Computed values

Task: estimate the DFT (r2SCAN) result for Ba₅Ta₄O₁₄ (C2/m).
Answer: volume 15.1 Å³/atom

Q: What does r²SCAN+rVV10 give for Cs2MgTe2 (P-4m2)?
A: The bulk modulus is 21 GPa.

Q: What does DFT (r2SCAN) give for calcium gallate (P2₁/m)?
A: The density is 5.11 g/cm³ and the cohesive energy is 5.17 eV/atom.

Q: What does DFT (r2SCAN) give for La₂Cu₂Ge₂NH (P4̄m2)?
A: The volume is 17.8 Å³/atom.

Q: What does r²SCANh give for BiCu24As7S32 (P-42m)?
A: The formation energy is -0.30 eV/atom.

Q: What does r²SCAN+U give for Ca4LaV3O13 (P-3)?
A: The density is 3.72 g/cm³.

Q: What does DFT (r2SCAN) give for Cs₆Pb₅InBr₁₈ (P1̄)?
A: The electronic permittivity by r2SCAN is 4.15.

Task: estimate the hybrid DFT (HSE06) result for SrSnF₄ (P4/nmm).
Answer: computed band gap 4.28 eV

Q: What does hybrid DFT (HSE06) give for silicon carbide (Pnnm)?
A: The computed least direct gap is 3.75 eV.
Experimentally, SiC (3C, F-43m) has a smallest direct gap of 6.0 eV (298 K).

Task: estimate the r²SCAN+U result for Ca₆CoCr₅O₂₄ (I4̄m2) (element: O).
Answer: energy of a vacancy of O in a face -0.64 eV

Q: What does DFT (r2SCAN) give for the (011̄2) tin ditelluride surface (P3̄m1)?
A: The surface energy is 0.17 J/m2.

Q: What does DFT (r2SCAN) give for KIr₂Ge₂ (I4/mmm)?
A: The shear modulus is 44 GPa and the Young's modulus is 104 GPa.

Task: estimate the evGW0 from r²SCAN result for FeSi-type ruthenium monosilicide.
Answer: least direct gap by evGW0 0.60 eV
As measured, it has a band gap of 0.26 eV (electrical transport).

Task: estimate the PBEsol, for its lowest face result for Ti₁₀Ga₃PbSnC₆ (P3m1).
Answer: surface energy 0.47 J/m² and work function 4.69 eV

Task: estimate the DFT (r2SCAN) result for YZn₂AuO₄ (P3̄m1).
Answer: bulk modulus 134 GPa

Q: What does DFT (r2SCAN) give for wurtz-stannite Cu₂MgSiSe₄?
A: The formation energy is -0.64 eV/atom.

Q: What does hybrid DFT (HSE06) give for GdPaZr₆O₁₆ (I4̄m2)?
A: The scattering efficiency of the strongest Raman line above 50 cm⁻¹ in HSE06 is 159.8 10⁻⁹ per cm and steradian, the scattering efficiency of all the Raman lines above 50 cm⁻¹, longitudinal ones aside, in HSE06 is 803.4 10⁻⁹ per cm and steradian, the share of the strongest Raman line in the spectrum's area, in HSE06 is 20 % and the highest vibration at Γ, without the longitudinal shift, in HSE06 is 732 cm⁻¹.

Q: What does r²SCAN+rVV10 give for TlCuS (Pnma)?
A: The volume is 20.9 Å³/atom.

Q: What does DFT (r2SCAN) give for ErAu₃ (Pmmn) (remark: 4f moments left out)?
A: The magnetic moment is 0.00 μB/atom.

Task: estimate the DFT (r2SCAN) result for Sc9B6N4H4 (P3m1).
Answer: shear modulus 141 GPa and Young's modulus 325 GPa

Q: What does r²SCAN+U give for MnGaSbO₆ (P4₂nm)?
A: The largest atomic moment is 2.64 μB, the magnetisation is 0.38 T and the lead of parallel spins over the best other order is 1 meV per magnetic atom.

Q: What does r²SCAN+rVV10 give for BeZnAsI (Pna2₁)?
A: The bulk modulus is 43 GPa.

Task: estimate the r²SCAN+rVV10 result for Ca₄(CN₂)N₂ (Pnma).
Answer: magnetic moment 0.00 μB/atom

Q: What does r²SCAN+U give for TiV9O25 (P-1) (remark: the magnetic order is undecided)?
A: The largest atomic moment is 0.73 μB, the magnetisation is 0.03 T and the lead of parallel spins over the best other order is 0.0 meV per magnetic atom.

Task: estimate the r²SCAN+U with 0 eV on Mn result for olivine-type MgMnGeO₄ (u: Mn 0).
Answer: overpotential of oxygen evolution 0.45 V, free energy of the step from OH to O 1.43 eV and free energy of adsorbed OH 0.14 eV

Q: What does hybrid DFT (HSE06) give for LiBaCuSiTe₄ (I4̄)?
A: The computed least direct gap is 1.29 eV, the computed band gap with spin-orbit coupling is 1.29 eV, the density is 5.00 g/cm³ and the energy above competing phases is 16 meV/atom.

Task: estimate the DFT (r2SCAN) result for Na₂V₆C₁₁ (Fmmm).
Answer: formation energy -0.27 eV/atom

Q: What does HSE06+D3 give for PtSnGe₂As₄ (I4̄2m)?
A: The density is 6.71 g/cm³ and the energy above competing phases is 301 meV/atom.

Q: What does DFT (r2SCAN) give for the (100) cubic strontium titanate surface (Pm3̄m)?
A: The ionization potential is 4.22 eV.
Measurements on SrTiO3 (cubic perovskite, Pm-3m) find an ionisation energy of 7.5 eV ((001) face, photoelectron spectroscopy).

Task: estimate the HSE06+D3 result for Cs₄Li₃MgSbTe₃ (P2₁/m).
Answer: computed band gap 1.91 eV

Task: estimate the DFT (r2SCAN) result for Pt₃Au (P3̄m1).
Answer: density 20.50 g/cm³, energy above competing phases 15 meV/atom, cohesive energy 5.07 eV/atom and states at Fermi level 1.19 per eV per atom

Q: What does DFT (r2SCAN) give for the (011) InGaO₃ surface (Pna2₁) (remark: may be polar)?
A: The surface energy is 1.12 J/m2.